In experiments on Cr5Ge3 (I4/mcm), a = 9.41, c = 4.78 Å (tetragonal).
Q: What does PBE+D3 give for tetragonal Cr5Ge3 (space group I4/mcm, #140)?
A: The lattice constant a is 9.235 Å and the lattice constant c is 4.662 Å.

In experiments on YIr2 (Fd-3m), a = 7.524 Å (C15 Cu2Mg type).
Task: estimate the PBE result for C15 YIr2 (space group Fd-3m).
Answer: lattice constant a 7.580 Å

Measurements on NaSc(SeO3)2 (Pnma) find a = 12.807, b = 5.465, c = 8.141 Å (298 K, diffraction, on the paper's own axes).
Q: What does BLYP give for NaSc(SeO3)2 (space group Pnma)?
A: The lattice constant a is 13.282 Å, the lattice constant b is 5.613 Å and the lattice constant c is 8.412 Å.

Q: What does HSEsol give for Al2SiO4(OH)2 (space group Pnma)?
A: The lattice constant a is 8.904 Å, the lattice constant b is 8.474 Å and the lattice constant c is 4.634 Å.